crystal  space group  case  theory  remark  result  lab value
tetragonal GdCoSi  No. 129  -  SOGGA  -  calculated E_g 0.00 eV  -
rhombohedral Ca2CuB  No. 160  -  hybrid DFT (HSE06)  doubtful  average band velocity magnitude at E_F 4.154 10⁵ m/s  -
trigonal Ta2MoSe4Te2  No. 156  -2.4% uniaxial strain along [11-20]  rVV10  -  unit-cell parameter a 3.521 Å; c 20.76 Å; density 7.790 g/cc; ⟨d_NN⟩ 2.666 Å; d_min(Ta–first shell) 2.626 Å; longest Ta–X distance (X = first-shell neighbor) 2.650 Å  -
orthorhombic Ba2WO5  No. 62  +1% uniaxial strain along [001]  hybrid DFT (HSE06)  -  calculated E_g 4.27 eV  unstrained Ba2WO5 (Pnma): band gap = 3.9 eV (powder, UV-vis diffuse reflectance)
rhombohedral LiFeSn2O6  No. 146  -  Hartree-Fock  not the ground state  Voigt–Reuss–Hill shear modulus 92.39 GPa; aggregate Young's modulus Y (VRH) 234.7 GPa; c11 341.2 GPa; c12 133.7 GPa; c13 81.68 GPa; c33 273.7 GPa  -
L12 FePd3  No. 221  at 10 GPa  PBEsol+DMFT  -  largest local d moment surviving at long times in the paramagnet 2.957 μB; max. d-shell μ_inst 3.073 μB  -
Ta2CSi  Pmn21  -  DFT (r2SCAN)  -  density 11.83 g/cc; ⟨d_NN⟩ 2.259 Å; unit-cell parameter a 3.046 Å; unit cell dimension b 6.850 Å; c 5.408 Å; average distance from the Ta site to its first coordination shell 2.142 Å  -
trigonal PbClI  No. 156  on the lattice of CaClI  DFT (LDA)  -  lowest optical phonon frequency at Γ (imaginary shown as negative) 88.33 cm⁻¹  -
tetragonal BaSeO4  No. 141  on the lattice of SrSeO4  HISS+SOC  -  calculated E_g 7.59 eV  -
half-Heusler MgPtSb  -  +1% biaxial strain in the (110) plane, other dimensions held  hybrid DFT (HSE06)  without LO-TO splitting  highest Γ-point phonon frequency 233 cm⁻¹  -
tetragonal Cs2AlF5  No. 123  -  mTASK  -  m_e* 0.74 m_e  -
monoclinic Au2Ga2Te3Se  No. 5  -1.2% biaxial strain in the (001) plane  r²SCAN+D3(BJ)  -  cell volume per atom 27.9 Å³/atom  -
RbCa2Cl5  Immm  +3.6% shear strain between [010] and [100]  PET-OMAD-S (machine-learned potential)  -  E(ε) − E(0) 0.840 meV/atom; shear stress 0.284 GPa  -
monoclinic Sr2CrNbO6  No. 12  at 6 GPa  TASK  not the ground state  net spin moment 0.30 μB/atom  -
trigonal PbGe5  No. 156  -  DFT (PBEsol)  -  c33 100.3 GPa; c44 27.25 GPa; polycrystalline Poisson's ratio ν (Hill average) 0.277; isotropic aggregate V_P 3.902 km/s; speed of sound (shear waves, polycrystal) 2.166 km/s; Debye temperature from elastic constants 243.5 K  -
hexagonal KBeAs  No. 187  -  DFT (PBEsol)  -  lowest optical phonon frequency at Γ (imaginary shown as negative) 107.1 cm⁻¹  -
Ag2ZnSiS2Te2  Fmm2  -  hybrid DFT (HSE06)  -  formation energy per atom -0.38 eV per atom  -
In5P4Sb  I-4  -  DFT (PBEsol)  without LO-TO splitting  highest Γ-point phonon frequency 329 cm⁻¹  -
monoclinic Ba2Sr2AsSbBr2  No. 10  -  r²SCAN+D4  -  m_e* 0.44 m_e  -
rhombohedral Zn5S2Se2Te  No. 160  -  r²SCAN+D3(BJ)  -  formation energy per atom -0.80 eV per atom  -
monoclinic Na2LaInTe4  No. 10  -  DFT (PBEsol)  -  calculated E_g 0.00 eV  -
trigonal RuIrPbO6  No. 149  at 8 GPa  DFT (r2SCAN)  -  net spin moment 0.11 μB/atom  -
rhombohedral CaZn2WO6  No. 146  -  DFT (PBEsol)  -  c13 87.19 GPa; c33 204.4 GPa; c44 53.09 GPa; polycrystalline Poisson's ratio ν (Hill average) 0.311; isotropic aggregate V_P 5.845 km/s; speed of sound (shear waves, polycrystal) 3.059 km/s  -
Z-phase TaCrN  P4/nmm  -  DFT (LDA)  -  cell volume per atom 10.7 Å³/atom  -